Computed values

PBEsol gives Ti2NbN3 (001) (space group I4/mmm, No. 139) (19.2 Å slab) a work function of 3.3 eV.
PBE gives Ti3HfCN3 (11-20) (space group R3m, No. 160) (7.7 Å slab) a work function of 3.2 eV.
optB88-vdW predicts that the point defect V_Ta^0 in a sheet of TaMoS4 (36 atoms per supercell) has a work function of 6.1 eV.
Experiment gives C (graphene monolayer, P63/mmc) a work function of 4.47 eV (monolayer, UPS). r2SCAN+rVV10 predicts that a two-dimensional structure of hexagonal graphite (C) (2-layer stack) (remark: doubtful) has a work function of 4.3 eV.
PBE predicts that the (100) surface of RuAl2 (space group I4/mmm) (15.6 Å film) has a work function of 4.3 eV.
PBE predicts that Bi3Se2S (11-20) (space group P-3m1, No. 164) (6.8 Å slab) has a work function of 4.1 eV.
LDA gives TiNbRu2 (110) (space group Fm-3m, No. 225) (8.7 Å slab) a work function of 4.7 eV.
PBEsol gives Fe3Sn (110) (space group Fm-3m, No. 225) (4.2 Å slab) a work function of 4.6 eV.